DFT results

Task: estimate the DFT-HSE06 result for Pb3Ge2S3Se2 in R3m, rhombohedral (lattice parameters set to Pb3Sn2S3Se2 values) (remark: doubtful: the cells may differ in a second way, such as a distortion that only some of them made, so their differences needn't come from the stated change).
Answer: computed smallest direct gap 1.119 eV

Q: What does RS-DDH give for β-gallium oxide in C2/m, monoclinic?
A: The computed smallest direct gap is 4.785 eV.
Experiment gives it a smallest direct gap of 4.9 eV (β, ARPES).

Task: estimate the evGW@r²SCAN result for InSbSe3 in Cmc21, orthorhombic (uniaxial strain ∥ [100]: -3%).
Answer: computed smallest direct gap 1.637 eV
Experimentally, unstrained InSbSe3 (Pnma) has a band gap of 0.92 eV (optical measurement).

Q: What does PBEsol0 give for chalcopyrite copper indium sulfide (at 1.5 gigapascals)?
A: The computed smallest direct gap is 1.829 eV.
As measured, CuInS2 (chalcopyrite, I-42d) at ambient pressure has a band gap of 1.5 eV.

Task: estimate the DFT-HSE06 result for BeZn3Se4 in Pm, monoclinic.
Answer: computed smallest direct gap 2.924 eV

Task: estimate the r²SCAN0 result for BeZnTe2 in R3m (+2.4% biaxial strain in the (0001) plane).
Answer: computed smallest direct gap 3.670 eV

Q: What does MN15-L give for MgBePH in P3m1, trigonal?
A: The computed smallest direct gap is 3.437 eV.

Q: What does DFT-r2SCAN give for Ca2HfS4 in I4/mmm, tetragonal?
A: The computed smallest direct gap is 0.731 eV.

Task: estimate the DFT-HSE06 result for LiYS2 in I41/amd, tetragonal (+0.8% (001) biaxial strain).
Answer: computed smallest direct gap 2.944 eV

Q: What does DFT-HSE06 give for Sr3GeO4 in Amm2, orthorhombic?
A: The computed smallest direct gap is 3.037 eV.

Task: estimate the r²SCAN0 result for ZrAs2O6F2 in P-3m1, trigonal (at 2 gigapascals).
Answer: computed smallest direct gap 6.957 eV

Q: What does DFT-HSE06 give for ordered In0.5Al0.5Se in Pnma, orthorhombic?
A: The computed smallest direct gap is 1.630 eV.

Task: estimate the HISS result for ordered AlAs0.625Sb0.375 in R3m, rhombohedral.
Answer: computed smallest direct gap 1.652 eV

Q: What does DFT-PBEsol give for KSrRhH6 in F-43m (+3% biaxial strain in the (110) plane, other dimensions held)?
A: The computed smallest direct gap is 2.915 eV.

Q: What does GW (G₀W₀@PBEsol) give for SrZrTeO6 in P312?
A: The computed smallest direct gap is 5.019 eV.

Task: estimate the PBEsol+D3 result for Ba3Sb2O8 in R-3m, rhombohedral (-1.2% (0001) biaxial strain).
Answer: computed smallest direct gap 2.785 eV

Q: What does DFT-HSE06 give for ordered CaS0.5Se0.5 in P4/mmm, tetragonal (lattice parameters set to Sr2SSe values)?
A: The computed smallest direct gap is 3.531 eV.

Q: What does BEEF-vdW give for Ag2Bi2O2SSe in P4mm, tetragonal?
A: The computed smallest direct gap is 0.732 eV.

Task: estimate the DFT-r2SCAN result for B4P3Sb in Amm2, orthorhombic (uniaxial strain ∥ [001]: +1.5%).
Answer: computed smallest direct gap 0.796 eV

Q: What does optB88-vdW give for CaF2 in Pnma?
A: The computed smallest direct gap is 7.651 eV.
As measured, CaF2 (Fm-3m) has a smallest direct gap of 12.1 eV (far-UV reflectance).

Task: estimate the DFT-HSE06 result for GaBP2 in P-4m2, tetragonal (under uniaxial strain of +1.6% in the [100] direction, other dimensions fixed).
Answer: computed smallest direct gap 1.378 eV

Task: estimate the DFT-HSE06 result for Rb2AuAgS2 in C2/m.
Answer: computed smallest direct gap 2.534 eV

Q: What does DFT (LDA) give for reidite (zirconium silicate) (+0.8% (001) biaxial strain)?
A: The computed smallest direct gap is 4.207 eV.

Task: estimate the r²SCAN0 result for sodium aurate in C2/m, monoclinic.
Answer: computed smallest direct gap 4.413 eV

Task: estimate the DD-PBE0 result for CsH2N in Cm, monoclinic (-1% (100) biaxial strain).
Answer: computed smallest direct gap 4.991 eV

Task: estimate the DFT-HSE06 result for CsRb3Te2 in P-4m2.
Answer: computed smallest direct gap 2.614 eV

Q: What does HSEsol give for Al3B3P4As2 in P3m1?
A: The computed smallest direct gap is 1.490 eV.

Task: estimate the DFT-HSE06 result for ordered In0.6Al0.4As in I-4m2, tetragonal.
Answer: computed smallest direct gap 1.153 eV

Q: What does DSH+SOC give for Pb2Cd2S3Se in R-3m, rhombohedral ([1-100]–[0001] shear strain: +1.2%)?
A: The computed smallest direct gap is 1.069 eV.

Q: What does DFT-r2SCAN give for GaAl2N3 in P63mc?
A: The computed smallest direct gap is 3.754 eV.
Experiment gives GaAl2N3 (alloy, P63mc) a band gap of 4.87 eV (film, optical transmittance and reflectance).

Task: estimate the DSH result for Lu2InBiO6 in R3, rhombohedral.
Answer: computed smallest direct gap 4.375 eV

Task: estimate the DFT-HSE06 result for Sb2Se5 in Fdd2.
Answer: computed smallest direct gap 2.090 eV